DFT results

At the PET-MAD-S 1.6+D3(BJ) (machine-learned potential) level, Ag substituting for Cu in NaCuO2 (C2/m) (1 in 6) shows a substitutional energy of 1.5 eV. According to DFT-PBE, MgGeAsP (I2_12_12_1) has an avg. distance from As to its 4 NNs of 2.540 angstrom. According to revTPSS, BaSrHfZrO6 (I-4) has a computed lowest direct band-gap energy E_dir of 3.736 eV. At the DFT-PBEsol level, the (110) face of L10 iron platinum (P4/mmm) (9.5 Å thick layer) shows a density of states within about 0.2 eV of the Fermi energy of 0.854 states/eV per atom and a maximum local spin moment of 3.066 μ_B. According to DFT-PBEsol, C54 titanium disilicide (Fddd) has a lattice parameter along the a axis of 4.760 angstrom, a unit-cell edge length b of 8.176 angstrom and a cell parameter along the c axis of 8.503 angstrom. When it is measured, a = 4.8, b = 8.27, c = 8.55 Å (quoted from Rosenkranz and Frommeyer, on the paper's own axes). According to DFT-PBE, a lead atom occupying an aluminum lattice site (site 1 of 4) in TaTiAl8 (P2/m) (site fraction 1/32) has a lattice parameter along the a axis of 5.186 angstrom, a unit-cell edge length b of 2.960 angstrom, a cell parameter along the c axis of 11.31 angstrom, an average nearest-neighbor distance at the 12-coordinate dopant site of 3.017 angstrom and a relative change in volume per atom of 1.948 %. At the SevenNet-l3i5 (machine-learned potential) level, a neutral magnesium-on-copper antisite in cubic Laves phase MgCu2 (supercell of 24 atoms, under copper-rich conditions) shows a formation energy E_f of 0.6 eV. According to GLLB-SC, ordered InSe0.5S0.5 (P3m1) has a directionally averaged hole effective mass (harmonic mean) of 0.272 m0. At the DFT-PBEsol level, the (10-10) face of dhcp aluminum (9.9 Å thick layer) shows a work function φ of 3.9 eV. Experiment gives Al (phase not stated) a work function of 4.3 eV (very clean surface, typical value). At the DFT-PBEsol level, the (001) face of WMo2 (Fmmm) (19.9 Å thick layer) shows a mean nearest-neighbour distance of 2.681 angstrom, a film thickness measured between the outermost atomic centers of 17.57 angstrom and a min. internuclear distance of 2.643 angstrom. At the HSE06@PBE level, a two-dimensional (2D) nanosheet of AgNO2 (silver nitrite) (Imm2) (5-layer stack) shows an E_vac − E_VBM of 7.6 eV. According to DFT (LDA), a silicon atom occupying a phosphorus lattice site in InPS4 (I-4) (site fraction 1/8) has a computed largest energy gap near the Fermi level of 2.127 eV and a computed occupied-unoccupied gap of 0.000 eV. In experiments on undoped InPS4 (I-4), the band gap is 3.44 eV.